DFT results

| formula | space group | case | functional | remark | result | expt. |
|---|---|---|---|---|---|---|
| tetragonal ZnTl₂F₄ | I4/mmm, no. 139 | - | PBEsol | - | mean electron effective mass 0.45 electron masses | - |
| tetragonal KF₂ | I4/mmm, no. 139 | - | r2SCAN+SOC | - | volume 16.3 Å³ per atom | - |
| tetragonal ZnMoNb₆ | I4/mmm, no. 139 | - | r2SCAN | - | volume 17.3 Å³ per atom | - |
| tetragonal AgPt₄ | I4/m, no. 87 | lattice parameters set to Pt₄Cu values | r2SCAN | - | density of states within about 0.2 eV of the Fermi level 1.170 states/eV per atom | - |
| In2S2Se | I41md | - | r2SCAN+D4 | doubtful: it includes the strain energy of another functional's geometry | formation energy -0.73 eV per atom | - |
| hexagonal Sn₂Cu₂Pd | P6̄m2, no. 187 | - | PBEsol | without LO-TO splitting | highest zone-center phonon frequency 231 cm⁻¹ | - |
| BaHfAs2O8 | P-3 | - | PBEsol | doubtful | hole mass (harmonic mean over directions) 2.077 m_e | - |
| orthorhombic Al₄PAsSb₂ | Amm2, no. 38 | - | SevenNet-0 (machine-learned potential) | - | shear modulus (Hill average) 22.58 GPa; Young's modulus (Hill average) 60.35 GPa; highest zone-centre vibration of the computed cell 350.6 cm⁻¹; Poisson's ratio (Hill average) 0.336; Vickers hardness (empirical estimate) 3.410 GPa; longitudinal speed of sound in a polycrystal 4.969 km/s | - |
| HfTeS4 | C2/m | - | GLLB-SC | - | hole mass (harmonic mean over directions) 0.365 m_e | - |
| rhombohedral lanthanum aluminum oxide | R3̄c, no. 167 | +2.25% shear deformation between [11̄00] and [112̄0] | r2SCAN | - | calculated smallest direct gap 4.209 eV | unstrained LaAlO3 (perovskite, R-3c): band gap 5.6 eV |
| trigonal PbGaIO₆ | P312, no. 149 | - | MACE-MPA-0 (machine-learned potential) | - | elastic constant C44 35.91 GPa; Poisson's ratio (Hill average) 0.288; longitudinal speed of sound in a polycrystal 4.650 km/s; transverse speed of sound in a polycrystal 2.538 km/s; elastic Debye temperature 344.9 K | - |
| LaCuS2 | Pmma | - | HSE06 | - | calculated smallest direct gap 1.385 eV | - |
| HfPbSi2CGe3 | Cm | - | PBEsol | - | formation energy 0.30 eV per atom | - |
| cubic Ru₃VB | Pm3̄m, no. 221 | - | r2SCAN | - | calculated band gap 0.00 eV | - |
| cubic GaCuC₄N₄ | P4̄3m, no. 215 | -0.75% axial strain in the [111] direction | DD-RSH-CAM | doubtful: differences from other cells or methods may come from unequal k-meshes, smearings or other settings | calculated smallest direct gap 7.457 eV | - |
| monoclinic scandium orthotantalate (ScTaO₄) | C2/c, no. 15 | lattice parameters set to LuTaO₄ values | PBEsol | - | static dielectric constant 41.7 | - |
| chalcopyrite AGS | I4̄2d, no. 122 | biaxially strained by +1.5% in the (110) plane | PET-OMat-S (machine-learned potential) | without LO-TO splitting | highest zone-center phonon frequency 325 cm⁻¹ | unstrained AgGaS2 (I-42d): highest zone-centre phonon 368.3 cm⁻¹ (E(TO) mode) |
| rhombohedral CoY₆O₁₂ | R3̄, no. 148 | lattice parameters set to Sc₆CoO₁₂ values | r2SCAN | - | density of states within about 0.4 eV of the Fermi level 0.344 states/eV per atom; spin polarisation near the Fermi level -65.14 %; largest spin moment on one atom 1.525 μB | - |
| tetragonal ordered Ge₀.₁₂₅Si₀.₈₇₅ | P4̄m2, no. 115 | - | HSE12 | - | calculated band gap 1.31 eV | - |
| LiAgTaNbO6 | R3 | - | MACE-MPA-0+D3(BJ) (machine-learned potential) | - | bulk modulus 130 GPa | - |
| rhombohedral VCu₃S₃Se | R3m, no. 160 | +0.75% axial strain in the [112̄0] direction | HSE06 | - | volume 20.9 Å³ per atom | - |
| cubic BiNa₂IO₆ | Fm3̄m, no. 225 | - | HSE06 | - | volume 14.1 Å³ per atom | - |
| trigonal Al₅GaAs₅Sb | P3m1, no. 156 | - | PBEsol | without LO-TO splitting | highest zone-center phonon frequency 377 cm⁻¹ | - |
| trigonal Sn₂TeSe₆ | P3̄1m, no. 162 | - | PET-OMat-S+D3(BJ) (machine-learned potential) | - | volume 26.1 Å³ per atom | - |